Calculated properties

C₂₂H₃ (No. 2) by r²SCAN+rVV10 => volume per atom 8 Å3/atom
IrAs3 (Im-3) by DFT (r2SCAN) => volume per atom 19 Å3/atom [observed: volume = 18.97 Å³/atom (diffraction)]
Zn₂Sn₃Te₅ (No. 160) by HSE06+D3 => volume per atom 30 Å3/atom
MgHg3As16 (P-1) by DFT (r2SCAN) => volume per atom 25 Å3/atom
CuSbSe (No. 31) by DFT (r2SCAN) => volume per atom 21 Å3/atom
BaAg₂Te₂ (No. 62) by r²SCAN+rVV10 => volume per atom 30 Å3/atom
Sm₃Au₃Bi₄ (No. 220) by DFT (r2SCAN) => volume per atom 26 Å3/atom
NiSi3P4 (Pmn21) by DFT (r2SCAN) => volume per atom 17 Å3/atom [observed: NiSi3P4 (I-42m): volume = 17.22 Å³/atom (diffraction)]
Lu₅Zr₂TiN₈ (No. 166) by DFT (r2SCAN) => volume per atom 12 Å3/atom
Ti₂Nb₃Al (No. 164) by DFT (r2SCAN) => volume per atom 17 Å3/atom
MgTeSe (No. 31) by optB86b-vdW => volume per atom 27 Å3/atom
Zr6TaN8 (Fm-3m) by DFT (r2SCAN) => volume per atom 12 Å3/atom